First-principles data

| Formula | Space group | expt. | Theory | Calculated band gap [eV] |
|---|---|---|---|---|
| Fe<sub>6</sub>Al<sub>2</sub>H | #225 | - | r2SCAN meta-GGA | 0.00 |
| β-La | - | band gap 0 eV (fcc, a metal, no gap) | r2SCAN meta-GGA | 0.00 |
| c-BN | - | band gap 6.4 eV (cubic) | HSE06 hybrid DFT | 5.79 |
| CsY<sub>4</sub>Ni<sub>3</sub>C<sub>9</sub> | #31 | - | r2SCAN meta-GGA | 0.00 |
| LiHf<sub>3</sub>Re<sub>2</sub> | #123 | - | r2SCAN meta-GGA | 0.00 |
| ZnGa6GeP8 | P-42m | - | G0W0 with spin-orbit coupling | 1.81 |
| ZrH3 | Pm-3n | - | r2SCAN meta-GGA | 0.00 |
| Ni3Be2Zn2 | I4/mmm | - | r2SCAN meta-GGA | 0.00 |
| Na<sub>3</sub>CuTa<sub>4</sub>O<sub>12</sub> | #146 | - | HSE06 hybrid DFT | 2.52 |
| Sr<sub>3</sub>Cu<sub>2</sub>Al<sub>2</sub>O<sub>5</sub>S<sub>2</sub> | #139 | - | HSE06 hybrid DFT | 3.00 |
| Ni3Si | Pm-3m | band gap 0 eV (metallic, no gap) | r2SCAN meta-GGA | 0.00 |
| Al2Si8C9O | P21 | - | HSE06 hybrid DFT | 3.23 |
| TeO<sub>3</sub> | #155 | TeO3 (VF3-type rhombohedral (phase I, beta-TeO3), R-3c): band gap 3.25 eV (powder) | r²SCAN+rVV10 | 1.35 |
| Mg<sub>2</sub>Zn<sub>2</sub>InNS<sub>4</sub> | #29 | - | HSE06 hybrid DFT | 1.60 |
| Cd<sub>9</sub>O<sub>2</sub>S<sub>7</sub> | #4 | - | r²SCAN+rVV10 | 1.13 |
| PbGeO<sub>4</sub> | #60 | - | HSE06 hybrid DFT | 1.25 |